First-principles data

[DD-RSH-CAM] Cd5S2SeTe2 [Cm, #8]: computed maximum gap around the Fermi energy = 1.344 eV, computed HOMO-LUMO energy gap ΔE_HL = 1.344 eV
[hybrid DFT (HSE06)] Au8Ga3Sn2 intermetallic [C2/m, #12], (100) surface plane, 13.4 Å thick film (remark: doubtful): density of electronic states g(E) within roughly 0.2 eV on either side of the Fermi level = 0.322 states/eV per atom
[WC] Ca2Pd6Sn intermetallic [P-3m1, #164], (0001) surface plane, 11.9 Å thick film: computed bandgap = 0.00 eV
[DFT (LDA)] Pb4SSe3 [Pmm2, #25], V(Pb)[0] (site 1 of 3), 32-atom simulation cell (remark: doubtful): total spin moment per cell = 0.001 μB
[mTASK] rubidium palladium iodide (Rb2PdI6) [I4/m, #87], (101) surface plane, 6.3 Å thick film: computed direct gap E_g,dir = 1.145 eV
[DFT (PBEsol)] calcium nickel silicide (CaNi4Si2) [I4/mcm, #140], (101) surface plane, 7.6 Å thick film: γ_surf = 1.84 J m-2
[DFT (r2SCAN)] Pd8AuSn2 intermetallic [Immm, #71], (010) surface plane, 10.8 Å thick film: density of electronic states g(E) within roughly 0.2 eV on either side of the Fermi level = 0.423 states/eV per atom
[DFT (PBEsol)] (100)-oriented Ge2Si surface [P21, #4], slab thickness 11.7 Å, H-passivated: E_surf with the bulk solid and H2 molecules as reference states = 0.354 J m-2
[WC] In5AsSb4 [I-4], (100) surface, 20.3 Å film (remark: doubtful: it includes the strain energy of another functional's geometry): γ_surf = 0.59 J m-2
[DFT (r2SCAN)] palladium copper antimonide (Pd5Cu2Sb) [I4/mmm, #139], (100) surface plane, 4.0 Å thick film: electron work function = 4.72 eV
[DFT (PBEsol)] Co3NiAl3 intermetallic [R3m, #160], (11-20) surface plane, 5.3 Å thick film: average nearest-neighbor distance ⟨d_NN⟩ = 2.356 Å, film thickness (nucleus to nucleus) = 4.457 Å, minimum distance between any two atoms = 2.296 Å
[DFT (r2SCAN)] hafnium titanium niobium germanide (HfTiNb2Ge2) [I4mm, #107], (100) surface plane, 7.6 Å thick film: density of electronic states g(E) within roughly 0.2 eV on either side of the Fermi level = 1.106 states/eV per atom
[r²SCAN+rVV10] Mn2CoAl intermetallic [F-43m, #216], Ag(Mn) (next to 4 Al and 4 Mn), with 25% silver: total spin moment per cell = 13.99 μB, largest on-site spin moment = 3.745 μB
[hybrid DFT (HSE06)] Fe2Co2Ni intermetallic [I4mm, #107], (100) surface plane, 7.4 Å thick film (remark: doubtful: the run may have ended in a false, metastable or unconverged electronic or spin state): electron work function = 4.15 eV
[hybrid DFT (HSE06)] K2NaBi intermetallic [P63/mmc, #194], (10-10) surface plane, 9.8 Å thick film: VBM depth below vacuum = 2.60 eV
[SevenNet-l3i5+D3(BJ) (machine-learned potential)] LiCa2NSe [P4/mmm, #123], Li(Ca)[0], 40-site supercell, all Δμ = 0 relative to the elemental phases: energy of formation = 1.15 eV
[hybrid DFT (HSE06)] Ag3AsS4 [Pmn21, #31]: lattice parameter a = 7.918 Å, unit cell dimension b = 6.994 Å, lattice parameter c = 6.663 Å [lab value: a = 7.801, b = 6.973, c = 6.567 Å (diffraction, on the paper's own axes)]
[DFT (r2SCAN)] Ti3Rh2In3 [P-62m], neutral B interstitial, 24-atom cell: density of electronic states g(E) within roughly 0.4 eV on either side of the Fermi level = 0.624 states/eV per atom
[OFR2] gallium aluminum selenide (Ga3AlSe4) [P3m1, #156], Bi(Se) (site 5 of 8), 1-in-24 replacement (remark: doubtful: it includes the strain energy of another functional's geometry): substitution energy E_sub = 2.38 eV
[DFT (r2SCAN)] Ti4MoN4 [I4/m], (100) surface, 6.6 Å film: γ_surf = 2.46 J m-2
[DFT (PBEsol)] TiW4 intermetallic [I4/m, #87], (100) surface plane, 10.6 Å thick film: electron work function = 4.47 eV
[optB88-vdW] monoclinic MgWO4, Bi(Mg), 1-in-4 replacement (remark: doubtful: it includes the strain energy of another functional's geometry): substitution energy E_sub = 5.71 eV
[EAM (force field)] FePt2Ni6 intermetallic [C2/m, #12]: G_Hill = 59.90 GPa, Young's modulus (Voigt–Reuss–Hill average) = 162.0 GPa, polycrystalline Poisson's ratio ν (Hill average) = 0.352, longitudinal wave velocity of the polycrystalline aggregate = 4.534 km s⁻¹, polycrystalline transverse sound velocity = 2.166 km s⁻¹, θ_D from the mean sound velocity = 321.0 K
[rev-vdW-DF2] ScTiIr intermetallic [P31m, #157]: density of electronic states g(E) within roughly 0.4 eV on either side of the Fermi level = 1.066 states/eV per atom